formula	space group	case	experimental value	functional	remark	result
Ba2Ca2LaFe5O13	Ima2	-	-	r2SCAN+U	-	bulk modulus B 133 GPa
Ti₄VC₄N	No. 87	-	-	r2SCAN meta-GGA	-	highest magnetic moment on any atom 0.66 Bohr magnetons; net magnetization 0.00 T; absolute DOS spin polarization at E_F 0.00 %; energy of the lowest non-ferromagnetic order relative to the ferromagnetic state -24 meV per magnetic atom
scandium monotelluride	No. 194	-	ScTe (hexagonal, P63/mmc): density 5.65 g/cm³ (298 K)	r2SCAN+rVV10	-	volumetric mass density 5.71 g cm⁻³; signed distance to the hull of all other phases (positive above) 16 meV/atom; cohesive energy per atom 4.71 eV per atom; density of states at the Fermi level 0.57 per eV per atom
Tl₂GaCl₉	No. 20	(010) surface	-	HSE06, as a correction to r2SCAN	-	HSE06 ionization potential 9.22 eV; electron affinity (EA) from the HSE06 hybrid functional 6.88 eV
MgTi₄C₂N₃	No. 71	-	-	r2SCAN meta-GGA	-	E_f -1.40 eV per atom
Sr₃CuSbTe₂	No. 194	-	-	r2SCAN+rVV10	-	volumetric mass density 5.24 g cm⁻³; signed distance to the hull of all other phases (positive above) 12 meV/atom; cohesive energy per atom 4.05 eV per atom
Li7MgGa3Al4O15	C2/m	neutral Ga vacancy, Ga-rich	-	r2SCAN meta-GGA	-	E_form 9.14 eV
NaBiNiWO₆	No. 146	-	-	HSE06 hybrid DFT	-	highest magnetic moment on any atom 1.73 Bohr magnetons; net magnetization 0.00 T; energy of the lowest non-ferromagnetic order relative to the ferromagnetic state -5.7 meV per magnetic atom
Sc4SeS4	P-1	-	-	r2SCAN meta-GGA	-	shear modulus G 55 GPa; Young's modulus E 135 GPa
copper germanate	No. 12	-	-	r2SCAN+U	-	shear modulus G 37 GPa; Young's modulus E 93 GPa
CuPd(HCO3)(NO3)3	P-1	-	-	r2SCAN+U+rVV10	-	E_f -0.62 eV per atom
ThTeS	No. 189	-	-	r2SCAN meta-GGA	-	calculated band gap E_g 0.37 eV
BeGa₂O₄	No. 148	-	-	HSE06 hybrid DFT	-	net spin moment 0.00 μB/atom
monoclinic Nb6C5	C2/m	-	-	r2SCAN meta-GGA	-	bulk modulus B 249 GPa
CaZn(CO₃)₂	No. 118	-	-	PBE0	-	E_f -1.93 eV per atom
Cs₃BS₃	No. 167	-	-	r2SCAN meta-GGA	-	bulk modulus B 14 GPa
ThTc	No. 63	-	-	r2SCAN meta-GGA	-	E_f -0.03 eV per atom
Pd₁₂Ag₆Tl	No. 148	(011̄2) surface	-	r2SCAN meta-GGA	-	γ_surf 1.42 J/m2
Zr₂VAl₃	No. 166	(213̄1) surface	-	r2SCAN meta-GGA	-	γ_surf 2.03 J/m2
Rb₂Rh₄SiAs₃	No. 115	-	-	r2SCAN meta-GGA	-	volume 22.6 Å³/atom
Pt3IrS4	Cmmm	-	-	r2SCAN meta-GGA	-	E_f -0.40 eV per atom
La₁₁Se₁₂S₄	No. 81	(001) surface	-	r2SCAN meta-GGA	-	r2SCAN molecular adsorption energy of NH₃ -0.91 eV
Hf₄Co₇Sn₄	No. 215	-	-	r2SCAN meta-GGA	-	shear modulus G 85 GPa; Young's modulus E 217 GPa
scandium aluminate	No. 12	-	ScAlO3 (Pnma): volume 9.30 Å³/atom (283 K, diffraction)	r2SCAN meta-GGA	-	volume 11.2 Å³/atom
Mg₂Ga₂O₃	No. 166	-	-	r2SCAN meta-GGA	-	volume 12.7 Å³/atom
BeCHF₂	No. 164	-	-	r2SCAN+rVV10	no self-trapped carrier was found	self-trapping energy of the hole polaron 0.00 eV
K2Cd3Te4	Pnma	(100) surface	-	r2SCAN+rVV10	-	E_vac − E_VBM 3.87 eV
Ca3Cr2O8	R-3c	-	-	r2SCAN meta-GGA	-	bulk modulus B 92 GPa
RuIr3Zn12	P-6m2	-	-	r2SCAN meta-GGA	-	E_f -0.20 eV per atom
TlPb₂Cl₅	No. 14	-	-	HSE06 hybrid DFT	-	calculated minimum direct energy gap 4.19 eV; calculated SOC-corrected band gap 3.68 eV
Cs₂BaCaH₆	No. 225	-	-	DD-r2SCANH with spin-orbit coupling	-	calculated band gap E_g 5.05 eV
Ra₃SnSi₃Se	No. 8	-	-	HSE06 hybrid DFT	-	calculated minimum direct energy gap 0.99 eV; calculated SOC-corrected band gap 1.00 eV